Crystal & Space group & Case & measured & Theory & Remark & Mean atomic volume [Å3/atom] \\
\hline
monoclinic SnGe2O6 & C2 & -1% isotropic strain within the (010) plane & - & TPSS & - & 15 \\
cubic Cd3HgTe4 & P-43m & +2% isotropic strain within the (001) plane & - & Stillinger-Weber (force field) & - & 35 \\
orthorhombic ZrHfMo2Si4 & Pmm2 & - & - & PBE & - & 17 \\
orthorhombic NaCd & Pmmn & - & - & MACE-MPA-0 (machine-learned potential) & doubtful: it relaxed to a cell whose proportions differ from the given one's by over 8% & 27 \\
CsCl-type CoGa & - & - & volume 11.92 Å³/atom (diffraction) & PBEsol & - & 11 \\
tetragonal WCo3PtNi3 & P-4m2 & [110] axis strained uniaxially by -1% & - & CHGNet 0.3.0 (machine-learned potential) & - & 12 \\
orthorhombic Eu2CrMnBi4 & Imm2 & - & - & PBE & - & 28 \\
LuYPCl & R3m & - & - & PBEsol & - & 21 \\
PbSi3C2Ge2 & P3m1 & - & - & r²SCAN & - & 17 \\
trigonal Cu2AlGaO4 & P-3m1 & - & - & SevenNet-l3i5 (machine-learned potential) & - & 11 \\
Zr3Mn8Si & P3m1 & - & - & PBEsol & - & 13 \\
tetragonal RuCoAl2 & I4/mmm & [100] axis strained uniaxially by +2% & - & SCAN & - & 12 \\
rutile ZnF2 & P42/mnm & - & volume 11.56 Å³/atom (293 K, diffraction) & r²SCAN & - & 12 \\
monoclinic Li2Fe3TaO8 & C2/m & - & - & PBE+U & - & 11 \\
orthorhombic CO2 & Ima2 & - & CO2 (Pa-3): volume 14.82 Å³/atom (150 K, diffraction) & MACE-MPA-0 (machine-learned potential) & - & 10 \\
cubic Mg2PtGa & F-43m & - & - & LDA & - & 16 \\
tetragonal HfTiSi2O8 & I-4m2 & - & - & SevenNet-l3i5 (machine-learned potential) & - & 10 \\
zinc-blende FeN & F-43m & +0.5% biaxial strain in the (001) plane & unstrained FeN (F-43m): volume 9.99 Å³/atom (diffraction) & LDA & - & 9 \\
2H-WSe2 & P6_3/mmc & at a pressure of 1.5 GPa & WSe2 (P63/mmc) at ambient pressure: volume 20.26 Å³/atom (diffraction) & PET-OMAD-S+D3(BJ) (machine-learned potential) & - & 18 \\
orthorhombic BaAg2ZrTe4 & Cmm2 & [100] axis strained uniaxially by +3% & - & r²SCAN & - & 35 \\
SnPtS2Te2 & P2/m & -1.5% biaxial strain in the (001) plane & - & PET-OMAD-S (machine-learned potential) & - & 23 \\
orthorhombic CoNiGeSi & Pmn2_1 & - & - & PBEsol & - & 12 \\
orthorhombic FeCoPtNi & Pmmm & +0.8% isotropic strain within the (010) plane & - & EAM (force field) & - & 12 \\
orthorhombic Zn2AgBiO4 & Pmc2_1 & - & - & PET-OMAD-S (machine-learned potential) & - & 13 \\